- RbLuF4 in P-3m1, No. 164: HSE06 energy of formation -3.76 eV/atom
- LuInN2 in R-3m, gap: HSE06, wavelength: 589, thickness: 500: an independent-particle absorption spectrum (r2SCAN, shifted to HSE06's gap) calculated height of the onset of absorption above the band gap 0.33 eV, spread of the onset of absorption between polarisations 0.19 eV, absorption coefficient at 589 nm 0.00 per μm, limiting solar efficiency of a film 500 nm thick 5.3 %, refractive index at 589 nm 2.81, birefringence at 589 nm 0.087
- Sc(OH)2Br in P42212: r2SCAN+rVV10 energy of formation -2.05 eV/atom
- LuBO3 in Pnma: r2SCAN net moment 0.00 μB/atom
- CsCl-type CsBr in Pm-3m, No. 221: HSE06 calculated band gap 5.78 eV; vs lab value: band gap = 7.3 eV
- AgTaS3 in Cmcm, No. 63: r2SCANh calculated band gap 0.45 eV
- Pb2MgF6 in I4/mmm: r2SCAN density 7.59 g/cm³, energy above competing phases 7 meV/atom, cohesive energy 4.38 eV/atom
- NaHfON in P3m1, No. 156: r2SCAN calculated band gap 3.84 eV
- Rb2LiRhBr6 in Fm-3m, No. 225: PBEsol density 4.54 g/cm³
- Cs2Al2SiAs4 in Ibam, No. 72: r2SCAN+rVV10 bulk modulus 33 GPa
- AgCuIBr in P63mc: r2SCAN+rVV10 density 6.08 g/cm³, energy above competing phases 19 meV/atom, cohesive energy 2.85 eV/atom
- α-ThC2 in C2/c: r2SCAN volume 15.7 Å³/atom; vs lab value: volume = 14.69 Å³/atom (diffraction)